Calculated properties

Formula, Symmetry, System, Method, Compression modulus [GPa], lab value
ZnLa4HgSe8, I-4, -, PET-MAD-S 1.6 (machine-learned potential), 44, -
rhombohedral Al1 In1 Sb2, R3m, keeping the GaAlSb2 lattice, PBE, 65, -
trigonal Ga1 In3 S1 Se3, P3m1, -, PET-OMAD-S+D3(BJ) (machine-learned potential), 36, -
hexagonal P1 W1, P-6m2, -, PBE, 242, -
cubic As1 Sn1, Fm-3m, keeping the SnP lattice, PBE, 105, -
cubic Li3 Pb1, Fm-3m, -, PBE, 26, -
monoclinic Hf3 N6 Ti2 W1, Pm, -, PET-OMat-S (machine-learned potential), 266, -
monoclinic Ga6 N5 P1, Cm, -, GFN1-xTB (tight binding), 86, -
In3Al3PAs5, P3m1, -, PET-OMAD-S (machine-learned potential), 62, -
tetragonal Ga1 N4 Sc2 Y1, I4/mmm, -, SevenNet-l3i5 (machine-learned potential), 189, -
LaZn, Pm-3m, -, PBEsol, 53, -
tetragonal Mo1 O6 W1, P4/mmm, -, MACE-MPA-0 (machine-learned potential), 200, -
tetragonal Mg1 O1, P42/mnm, -, SevenNet-0 (machine-learned potential), 102, "Mg1 O1 (Fm-3m): bulk modulus = 160.3 GPa (ground-state structure, not zinc-blende)"
Pt3PdSi4, Pm, -, MACE-MPA-0 (machine-learned potential), 179, -
orthorhombic As2 Ga1 In2 N1, Imm2, -, SevenNet-0 (machine-learned potential), 52, -
rhombohedral Al1 O3 Y1, R32, -, r2SCAN, 188, Al1 O3 Y1 (Pnma): bulk modulus = 192 GPa (isothermal equation of state from diffraction to 8.8 GPa)
rock-salt HfN, Fm-3m, -, PET-MAD-S 1.6 (machine-learned potential), 232, bulk modulus = 306 GPa (rock salt)
zinc-blende GaP, -, -, PBE, 79, bulk modulus = 88.7 GPa (zincblende)
hexagonal N1 W1, P63mc, -, PET-MAD-S 1.6 (machine-learned potential), 261, N1 W1 (P-6m2): bulk modulus = 383 GPa
rhombohedral Mg1 O3 Si1, R3c, -, r2SCAN+rVV10, 248, Mg1 O3 Si1 (ilmenite): bulk modulus = 212 GPa (isothermal)
Ruddlesden–Popper Ba3Sn2O7, -, -, MACE-MPA-0 (machine-learned potential), 111, -
In3ScN4, R3m, -, PBEsol, 139, -
N-phase NaNbO3, -, -, PBEsol, 118, NaNbO3 (Pbcm): bulk modulus = 157.5 GPa (298 K)
orthorhombic Nb1 Ta1, Cmmm, keeping the TaMo lattice, PBEsol, 254, -